{"compound": "ZnIn2Se2S2", "space_group": "P1", "system": "In-on-Zn antisite (InZn), in the growth regime where the defect forms most readily", "method": "r2SCAN+rVV10 with HSE06 band edges", "ΔE_f(q = +1) with the Fermi energy at the VBM [eV]": -1.38, "ΔE_f(q = 0) with the Fermi energy at the VBM [eV]": 0.77, "ΔE_f(q = -1) with the Fermi energy at the VBM [eV]": 3.47}
{"compound": "Cd5SeS4", "space_group": "R3m", "system": "In atom occupying a Cd lattice site (InCd), 3a position with (x, y, z) = (0, 0, 0)", "method": "r2SCAN+rVV10 with HSE06 band edges", "trap level E_t − E_v (1+/0) [eV]": 1.69, "trap depth E_c − E_t (1+/0) [eV]": 0.02}
{"compound": "Ba2InSn(100) surface", "space_group": "P21/m", "system": "terminated by In over Ba, from the bulk band edges", "method": "HSE06", "VBM depth below vacuum [eV]": 3.14}
{"compound": "Sc5SbSe5(010) surface", "space_group": "C2/m", "system": "terminated by Sc5SbSe5 over Sc5SbSe5", "method": "r2SCAN", "displacement of surface antimony atoms away from the middle of the slab [Å]": 0.41}
{"compound": "In4Te3Se(121) surface", "space_group": "P2/c", "system": "terminated by In4Te3Se over In4Te3Se", "method": "r2SCAN+rVV10", "mean in-plane tensile surface stress [N/m]": 1.4}
{"compound": "V2CAs MAX phase(10-10) surface", "system": "terminated by As (out of V2As) over 2 V (out of V2As) and 2 C", "method": "r2SCAN", "displacement of surface arsenic atoms away from the middle of the slab [Å]": 0.20}
{"compound": "IrPTe", "space_group": "Pbca", "method": "r2SCAN", "mean atomic volume [Å3/atom]": 18.9}
{"compound": "Ta5GeB2(110) surface", "space_group": "I4/mcm", "system": "terminated by 2 Ta over Ta2Ge2", "method": "r2SCAN", "work function [eV]": 4.07}
{"compound": "RuNb3S6(10-10) surface", "space_group": "P6322", "system": "terminated by Nb2S4 over RuNb2S4", "method": "r2SCAN", "work function [eV]": 4.28}
{"compound": "La4Ti3O12", "space_group": "R-3", "method": "r2SCAN", "minimum Ti–O interatomic distance [Å]": 1.86, "minimum La–O interatomic distance [Å]": 2.43}
{"compound": "sapphire (alumina)", "system": "Cl-C pair (ClO–CAl)", "method": "HSE06", "remark": "C_Al–Cl_O(-3) has rearranged away from the named sites; C_Al–Cl_O can rearrange into a lower defect", "μ_spin(q = -3) [μB]": 1}
{"compound": "YSi3N5", "space_group": "P212121", "system": "Y vacancy (VY), in the growth regime where the defect forms most readily", "method": "r2SCAN with HSE06 band edges", "ΔE_f(q = +3) with the Fermi energy at the VBM [eV]": 4.88, "ΔE_f(q = +1) with the Fermi energy at the VBM [eV]": 6.22, "ΔE_f(q = -2) with the Fermi energy at the VBM [eV]": 9.26, "ΔE_f(q = -3) with the Fermi energy at the VBM [eV]": 11.31}
{"compound": "ZnRh2O4", "space_group": "Fd-3m", "system": "N on O's site, in the growth that favours it most", "method": "r2SCAN with HSE06 band edges", "remark": "further charges may be stable", "midgap formation energy [eV]": 2.15}
{"compound": "Sr2ZnS3", "space_group": "Pnma", "system": "N atom occupying a S lattice site (NS), Wyckoff 4c, x = 0.01, y = 0.25, z = 0.4, in the chemical potential limit that most favors the defect", "method": "r2SCAN with HSE06 band edges", "midgap formation energy [eV]": 2.68}
{"compound": "Mg2Ni3O8(110) surface", "space_group": "C2/m", "system": "terminated by O over O and Mg, from the bulk band edges", "method": "HSE06", "E_vac − E_CBM [eV]": 5.48}
{"compound": "La3FeO7(110) surface", "space_group": "Cmcm", "system": "terminated by a half-occupied layer of O over LaO2 and, on the other side, terminated by a half-occupied layer of O over 2 O", "method": "r2SCAN", "avg. surface energy γ_s [J/m²]": 0.98, "average of the principal surface stresses (mean of both faces, tension positive) [N/m]": 0.4}
{"compound": "SrPd3O4(100) surface", "space_group": "Pm-3n", "system": "terminated by a half-occupied layer of SrPd2 over PdO4", "method": "r2SCAN", "displacement of surface strontium atoms away from the middle of the slab [Å]": 0.01, "displacement of surface palladium atoms away from the middle of the slab [Å]": -0.83}
{"compound": "GaAlP2", "space_group": "I-42d", "system": "Si on Al's site", "method": "r2SCAN with HSE06 band edges", "trap level E_t − E_v (1+/0) [eV]": 2.24, "trap depth E_c − E_t (1+/0) [eV]": 0.05}
{"compound": "CuAu-I ordered InGaAs2", "system": "vacancy-Zn pair (VAs–ZnGa), ordered alloy", "method": "HSE06", "μ_spin(q = +2) [μB]": 0, "μ_spin(q = 0) [μB]": 0}
{"compound": "Ta4Rh5Sb5(120) surface", "space_group": "I-4", "system": "terminated by Ta4Rh5Sb5 over Ta4Rh5Sb5", "method": "r2SCAN", "surface energy γ [J/m²]": 1.76}
{"compound": "Nb3Te4", "space_group": "P63/m", "system": "dilute Mn solute", "method": "r2SCAN+rVV10", "remark": "it replaces Nb; with a chemical potential of -0.65 eV for the replaced atom", "ΔH_sol (elemental solute reference) [eV]": 0.17}
{"compound": "InNbF6", "space_group": "Fm-3m", "system": "(100) surface, ending in F over InNbF4", "method": "r2SCAN", "calculated band gap at the surface [eV]": 2.87}
{"compound": "NiAs-type vanadium phosphide(10-10) surface", "system": "terminated by P over 2 V", "method": "r2SCAN", "work function [eV]": 5.01}
{"compound": "AlSb", "space_group": "F-43m", "system": "(110) surface, ending in AlSb over AlSb", "method": "r2SCAN+rVV10", "surface energy γ [J/m²]": 0.76}
{"compound": "Sm2OS2(001) surface", "space_group": "P21/c", "system": "terminated by S over S and O", "method": "r2SCAN", "surface energy γ [J/m²]": 0.88}
{"compound": "RbSb2", "space_group": "C2/m", "system": "O atom occupying a Sb lattice site (OSb), Wyckoff 4i, at 0.43 0 0.18 in direct coordinates", "method": "r2SCAN+rVV10 with HSE06 band edges", "trap level E_t − E_v (0/1−) [eV]": 0.08, "trap depth E_c − E_t (0/1−) [eV]": 0.80}
{"compound": "wurtzite GaN", "space_group": "P63mc", "system": "Ca on Ga's site next to a vacancy of Ga", "method": "HSE06", "remark": "Ca_Ga–v_Ga(+1) can rearrange into a lower defect; the host may rearrange around Ca_Ga–v_Ga(+1); Ca_Ga–v_Ga can rearrange into a lower defect", "complex binding energy (Ca_{Ga} (q = 0) + V_{Ga} (q = +1) -> (Ca_{Ga}-V_{Ga}) (q = +1), > 0 is attractive) [eV]": 2.28}
{"compound": "TaNiP", "space_group": "Pnma", "method": "r2SCAN", "density of states at the Fermi level with spin-orbit coupling [per eV per atom]": 0.12, "binding energy per atom relative to free atoms (SOC included) [eV per atom]": 5.96}
{"compound": "EuO(NO3)", "space_group": "Aem2", "method": "r2SCAN+rVV10", "E_exf [meV/Å²]": 18.2, "layer exfoliation energy (ΔE_exf) [meV/atom]": 24, "single-layer ionization energy (IE) [eV]": 7.33, "electron affinity E_EA of the free-standing monolayer [eV]": 7.22, "M_tot (monolayer) [μB per formula unit]": 6}
{"compound": "stannite copper cadmium tin sulfide", "space_group": "I-42m", "system": "Cu-on-Cd antisite (CuCd), in the growth regime where the defect forms most readily", "method": "r2SCAN with HSE06 band edges", "ΔE_f(q = 0) with the Fermi energy at the VBM [eV]": 0.73, "ΔE_f(q = -1) with the Fermi energy at the VBM [eV]": 0.84}
{"compound": "Sr7GeN6", "space_group": "Pbcn", "system": "Al atom occupying a Ge lattice site (AlGe), chemical potential limit: equilibrium with host decomposition phases", "method": "r2SCAN with HSE06 band edges", "midgap formation energy [eV]": 0.93}
{"compound": "C10H14Cd2Cl4CuN4O8", "space_group": "P-1", "measured": "volume = 12.39 Å³/atom (190 K, diffraction)", "method": "r2SCAN+rVV10", "mean atomic volume [Å3/atom]": 11.9}